| formula | space group | case | theory | remark | calculated band gap [eV] | measured |
|---|---|---|---|---|---|---|
| monoclinic LiLa2TaO6 | P2_1/c, monoclinic | - | hybrid DFT (HSE06) | - | 5.64 | - |
| delta-strontium metasilicate | - | - | G0W0 with spin-orbit coupling | - | 7.63 | - |
| roterbärite (BiCuPdSe3) | - | - | DFT (r2SCAN) | - | 0.48 | - |
| rhombohedral ZnIn2SnO6 | R3, rhombohedral | - | DFT (r2SCAN) | - | 1.88 | - |
| orthorhombic Sr23Hf4RuO32 | Cmmm, orthorhombic | - | hybrid DFT (HSE06) | - | 3.40 | - |
| monoclinic La3SbO3 | C2/m, monoclinic | - | DFT (r2SCAN) | - | 1.00 | - |
| orthorhombic Sr2CuGeSi2 | Fmmm, orthorhombic | - | DFT (r2SCAN) | - | 0.00 | - |
| Hg4SeS3 | P-43m | - | DFT (r2SCAN) | - | 0.00 | - |
| orthorhombic CuPtPS2 | Cmc2_1, orthorhombic | - | hybrid DFT (HSE06) | - | 0.72 | - |
| rhombohedral SmGaTe2 | R-3m, rhombohedral | - | hybrid DFT (HSE06) | 4f levels left out | 0.15 | - |
| rhombohedral Ra4SrHf5O15 | R-3m, rhombohedral | - | hybrid DFT (HSE06) | - | 5.22 | - |
| orthorhombic Ba3Ga2N4 | Pnna, orthorhombic | - | hybrid DFT (HSE06) | - | 2.63 | - |
| monoclinic Sc4ZrO | C2/m, monoclinic | - | r2SCAN+rVV10 | - | 0.00 | - |
| ErFeO3 | Pnma | - | hybrid DFT (HSE06) | 4f levels left out | 3.64 | ErFeO3 (Pnma): band gap 2.1 eV (nanostructure) |
| triclinic AgIn15Se16S8 | P1, triclinic | - | hybrid DFT (HSE06) | - | 0.66 | - |
| orthorhombic ThCo2Ni3 | Cmmm, orthorhombic | - | revTPSS | - | 0.00 | - |
| beta-gallium sesquiselenide | - | - | r2SCAN+rVV10 | - | 1.58 | band gap 1.98 eV (β, 300 K, electrical) |
| tetragonal YNiB4 | I4/mmm, tetragonal | - | r2SCAN+rVV10 | - | 0.00 | - |
| tetragonal CsCdP | P4/nmm, tetragonal | - | hybrid DFT (HSE06) | - | 1.09 | - |
| tetragonal Cd3BeS4 | I-42m, tetragonal | start: r²SCAN | GW (G0W0@r2SCAN) | - | 3.09 | - |
| tetragonal LiGa3As2Te2 | P-4m2, tetragonal | - | hybrid DFT (HSE06) | - | 1.47 | - |
| Ti4TaAl3 | I4/mcm | - | DFT (r2SCAN) | - | 0.00 | - |
| triclinic ReTeSe | P-1, triclinic | - | DFT (r2SCAN) | - | 1.03 | - |
| CuAl5Se8 | F-43m | - | hybrid DFT (HSE06) | - | 1.62 | - |
| tetragonal CaV3O6 | P4_2/nmc, tetragonal | - | r2SCAN+U | - | 0.00 | - |
| hexagonal ZrSbH | P-6m2, hexagonal | - | HSE06 with spin-orbit coupling | - | 0.00 | - |
| monoclinic Ba3Bi2Se6 | C2/m, monoclinic | - | hybrid DFT (HSE06) | - | 1.62 | - |
| Pb8Sn7WTe16 | Cm | - | hybrid DFT (HSE06) | - | 0.00 | - |
| rhombohedral CdAl4As4Se | R3m, rhombohedral | - | hybrid DFT (HSE06) | - | 2.24 | - |
| cubic barium indium tantalate | Fm-3m, cubic | start: r²SCAN | GW (G0W0@r2SCAN) | - | 6.43 | - |
| rhombohedral Ti15MoS32 | R-3m, rhombohedral | spin-unpolarized | r2SCANh | - | 0.00 | - |
| monoclinic Ca23Hf4GeO32 | Cm, monoclinic | - | r2SCAN0 | - | 5.08 | - |